- LaWSb3 in Pbcm: r²SCAN density of states N(E) averaged over approximately E_F ± 0.4 eV 0.482 states/eV per atom
- Cd5HgS6 in P3m1, +3.38% [0001]/[11-20] shear strain: HSE06@PBE calculated bandgap energy 1.5 eV
- Ge2Ta2O7 in Fd-3m: PBE0@PBE calculated min. direct gap 4.355 eV
- TiV2NbO8 in Cmmm, -1% equibiaxial strain in (001): PET-OMat-S (machine-learned potential) E(ε) − E(0) 1.988 meV/atom, mean in-plane stress σ_∥ (positive = tensile) -2.825 GPa
- Ba3PBi in P-6m2: PET-OMat-S (machine-learned potential) C11 26.84 GPa, C12 26.86 GPa, C13 9.39 GPa, C33 44.71 GPa, C44 5.73 GPa
- HfVN2 in P-6m2: vdW-DF-cx (remark: doubtful: it includes the strain energy of another functional's geometry) ΔE_f -1.7 eV/atom
- LaAgTa2O7 in I-4m2, uniaxially strained by -1% along [110]: GGA-PBEsol lattice parameter along the a axis 3.867 Å, cell parameter along the c axis 21.28 Å, density 7.525 g cm⁻³, mean distance to the closest neighbouring atom 2.030 Å, shortest Ag–neighbor distance in the first coordination shell 2.314 Å, maximum distance from Ag to its first-shell neighbors 2.314 Å
- ordered Ir2In0.5Al0.5B2 in C2/m: r²SCAN (remark: doubtful: it includes the strain energy of another functional's geometry) ΔE_f -0.3 eV/atom
- GeSi3C3Sn in Pm: LDA shortest Ge–neighbor distance in the first coordination shell 2.274 Å, maximum distance from Ge to its first-shell neighbors 2.315 Å
- Ti3W3Al2C4 in P3m1: MACE-MPA-0 (machine-learned potential) C44 148.9 GPa, ν (Hill average) 0.266, longitudinal sound velocity v_l (polycrystalline) 6.764 km/s, transverse wave speed c_T in a polycrystalline solid 3.822 km/s, θ_D from elastic constants 548.0 K
- Hf2Nb2CrN5 in I4/mmm, -1.2% biaxial strain in the (001) plane: PET-OMat-S (machine-learned potential) E(ε) − E(0) 5.205 meV/atom, mean in-plane stress σ_∥ (positive = tensile) -6.458 GPa
- VFeF6 in P42/mcm: r²SCAN largest local spin magnetic moment μ_spin 4.220 Bohr magnetons
- ordered Mg0.5Zn0.5S0.5Se0.5 in Pmm2, uniaxially strained by -1% along [001]: PET-OMat-S (machine-learned potential) E(ε) − E(0) 0.274 meV/atom, uniaxial stress σ (positive in tension) -0.384 GPa
- PtNi3 in Cmmm: EAM (force field) mean atomic volume 11 Å³/atom
- zinc-blende CdTe, 1 GPa: LDA mean atomic volume 33 Å³/atom [lab value: CdTe (F-43m) at ambient pressure: volume = 34.01 Å³/atom (diffraction)]
- β-Sn in I41/amd, -1.5% equibiaxial strain in (001): GGA-PBE calculated bandgap energy 0.0 eV [lab value: unstrained Sn (I41/amd): band gap = 0 eV (a metal, no gap)]